Calculated properties

[MACE-MPA-0 (machine-learned potential)] NbZr2N3 in No. 71: volume = 11.8 Å³/atom
[DFT-PBEsol] In5Ag7 in No. 44, +0.8% uniaxial strain along [100]: lattice constant a = 3.169 Å, lattice constant b = 27.75 Å, lattice constant c = 5.220 Å, density = 9.617 g/cm³, mean distance to the nearest neighbour = 2.885 Å, shortest distance from Ag to its first shell of neighbours = 2.872 Å
[DFT-PBEsol] Ga2NAs in No. 160: volume = 16.7 Å³/atom
[DFT-PBE] TiZrPb2O6 in No. 123: lowest optical phonon at the zone centre (negative if imaginary) = -238.3 cm⁻¹
[DFT-PBE] SnSiO4 in R-3m, at 8 GPa: lattice constant a = 5.404 Å, lattice constant c = 29.55 Å, density = 2.811 g/cm³, mean distance to the nearest neighbour = 1.708 Å, mean distance from the Sn site to its 4 nearest neighbours = 1.857 Å
[SevenNet-0 (machine-learned potential)] HfSSe, sheet, +1.6% uniaxial strain along a shortest lattice vector, other dimensions held: lowest optical phonon at the zone centre (negative if imaginary) = 51.31 cm⁻¹
[DFT-PBE] orthorhombic PtSi in Pnma: volume = 15.4 Å³/atom; vs expt.: volume 14.95 Å³/atom (diffraction)
[r2SCAN+D3(BJ)] Pt2SnTaTe8 in No. 10: density of states within about 0.4 eV of the Fermi level = 0.513 states/eV per atom
[MACE-MPA-0 (machine-learned potential)] BaTiO3 in Amm2, +1.5% uniaxial strain along [100]: energy relative to the unstrained cell = 1.534 meV/atom, uniaxial stress, positive in tension = 2.443 GPa
[DFT-PBE] BiInAg in No. 44, -2% uniaxial strain along [010]: density of states within about 0.2 eV of the Fermi level = 0.441 states/eV per atom, mean Fermi velocity = 9.206 10⁵ m/s
[DFT-PBEsol] NiNaKF4 in No. 107 (remark: doubtful): mean electron effective mass = 1.47 m_e
[DFT (LDA)] In2NiCo in No. 123, +1% biaxial strain in the (100) plane: net magnetic moment = 0.09 μB/atom